Calculated properties

Al2Cu2Co (Imm2, no. 44) was studied in PBEsol, where its N(E) within ~0.2 eV of EF equals 0.441 states/eV per atom. In7NP6 (Imm2, no. 44) ([010], [001] shear strain component = +2.4%) was studied in GFN1-xTB (tight binding), where its energy relative to the unstrained structure equals 1.489 meV atom⁻¹ and its shear stress σs equals 0.789 GPa. InTe (indium(II) telluride) (I4/mcm, no. 140) ((001) in-plane biaxial strain of +3%) was studied in PBEsol, where its lowest zone-centre optic mode frequency (negative when imaginary) equals -42.46 cm^-1. ordered Sc0.8In0.2N (R-3m, no. 166) was studied in LDA, where its average volume per atom equals 11.2 Å³ per atom. Ba3GeO4 (Pm-3m, no. 221) was studied in MACE-MPA-0 (machine-learned potential) (remark: without LO-TO splitting), where its highest-frequency Γ mode without LO–TO splitting equals 247 cm^-1. Within PBE+D3(BJ), BiSbSeTe2 (R3m, no. 160) is found to have an average volume per atom of 30.7 Å³ per atom. Within LDA, NiPtFe2 (P2/m, no. 10) (+1.5% axial strain in the [010] direction) is found to have a calculated band gap of 0.00 eV. ZrLaNO2 (Pmma, no. 51) was studied in PBEsol, where its lowest zone-centre optic mode frequency (negative when imaginary) equals -237.5 cm^-1. Within SevenNet-0 (machine-learned potential), Ge2SSe3 (C2) is found to have a G_VRH of 8.37 GPa, a Young's modulus (Voigt–Reuss–Hill average) of 21.22 GPa, a Voigt-Reuss-Hill Poisson ratio ν_VRH of 0.267, a polycrystalline P-wave velocity of 2.554 km/s, a shear sound speed (polycrystalline) of 1.439 km/s and a Debye temperature ΘD from the average sound velocity of 156.3 K. Within r2SCAN, ordered Ge0.125Si0.875 (P-43m, no. 215) (remark: doubtful: it includes the strain energy of another functional's geometry) is found to have a ΔEf of 0.01 eV per atom. A 2D form of PtZrS4 (in-plane uniaxial ε = +2%, ⊥ shortest lattice translation, other dimensions kept constant) was studied in PBE, where its calculated lowest direct band-gap energy E_dir equals 1.086 eV. Within PBE, AlBP2 (C2/m) is found to have a ΔEf of -0.03 eV per atom. Within PBE, Ga2InAlO6 (P-3m1, no. 164) ((10-10)-plane biaxial strain: +1.5%, cell clamped out of plane) is found to have an average electron effective mass of 0.22 m0. In2AlAs3 (P3m1) was studied in PBE, where its average volume per atom equals 27.5 Å³ per atom. Within PBE, Fe3Pt2Ni3 (Pmmm) is found to have a length of lattice vector a of 3.688 angstrom, a cell parameter along the b axis of 3.713 angstrom, a cell length c of 7.360 angstrom, a D_calc of 12.09 g/cm^3, an average distance from each atom to its closest neighbor of 2.603 angstrom and a distance from iron to the closest atom in its first coordination shell of 2.602 angstrom. Within LDA, Zr2TiSnTe8 (P2/m) is found to have a N(E) within ~0.4 eV of EF of 0.448 states/eV per atom. Within MACE-MPA-0 (machine-learned potential), Mo (Im-3m) is found to have an E − E_fcc of -421.0 meV atom⁻¹. Within PBEsol, ordered Ga0.8Al0.2N (I-4m2, no. 119) ((100) in-plane biaxial strain of +0.75%) is found to have a calculated band gap of 1.99 eV. Measurements on Ga0.8Al0.2N (alloy, P63mc) find a band gap of 3.81 eV (film, photoluminescence peak). Within PBEsol, Rb2HgBiF6 (Fm-3m) is found to have a Fermi-level density of states of 0.330 states/eV per atom. WZr3HfC5 (R3m, no. 160) (-1.5% axial strain in the [11-20] direction) was studied in PBEsol, where its length of lattice vector a equals 3.233 angstrom, its cell length c equals 39.93 angstrom, its D_calc equals 9.678 g/cm^3, its average distance from each atom to its closest neighbor equals 2.263 angstrom, its distance from hafnium to the closest atom in its first coordination shell equals 2.270 angstrom and its longest Hf bond length in the first coordination shell equals 2.312 angstrom. Within SevenNet-l3i5 (machine-learned potential), willemite-II trisilicon tetranitride (I-43d, no. 220) (P = 2 GPa) is found to have an average volume per atom of 9.7 Å³ per atom. In the lab, Si3N4 (P63/m) at ambient pressure shows a volume of 10.40 Å³/atom (295 K, diffraction). Within PBE, AlInO3 (R3c, no. 161) ((0001) in-plane biaxial strain of +2%) is found to have an energy relative to the unstrained structure of 10.71 meV atom⁻¹ and a ⟨σ∥⟩ (tension positive) of 8.216 GPa. 4H-ZnS (P63mc) (started as P63mc (form 2)) was studied in Stillinger-Weber (force field), where its average volume per atom equals 19.7 Å³ per atom. When it is measured, the volume is 19.81 Å³/atom (4-layer polytype, diffraction). Within PBE, ZrTiPt2Si4 (Pm) (-1.5% biaxial strain in the (010) plane) is found to have an average volume per atom of 15.1 Å³ per atom. Within MACE-MPA-0 (machine-learned potential), antiperovskite Ca3NBi is found to have a bulk modulus K of 51 GPa. LiAuCl2 (R-3m) (at 9 GPa) was studied in r2SCAN, where its calculated band gap equals 1.32 eV. Ge2SbInTe5 (P3m1, no. 156) was studied in LDA, where its ΔEf equals -0.14 eV per atom. Within SevenNet-0 (machine-learned potential), a 2D form of PtSSe (+0.8% in-plane biaxial strain) is found to have a lowest zone-centre optic mode frequency (negative when imaginary) of 119.3 cm^-1. Within PBE, paraelectric lithium metaniobate (R-3c, no. 167) is found to have an average electron effective mass of 0.57 m0. A 2D form of In3Se2S (+1.5% in-plane biaxial strain) was studied in r2SCAN, where its average distance from each atom to its closest neighbor equals 2.615 angstrom, its vertical distance between the top and bottom atoms equals 5.334 angstrom, its distance from indium to the closest atom in its first coordination shell equals 2.553 angstrom and its longest In bond length in the first coordination shell equals 2.803 angstrom. Within WC+SOC, a 2D form of ordered PbS0.5Se0.5 is found to have a calculated lowest direct band-gap energy E_dir of 0.969 eV. Within HSE06@PBE, sinoite (disilicon dinitride oxide) (-1% axial strain in the [001] direction) is found to have a calculated lowest direct band-gap energy E_dir of 6.459 eV.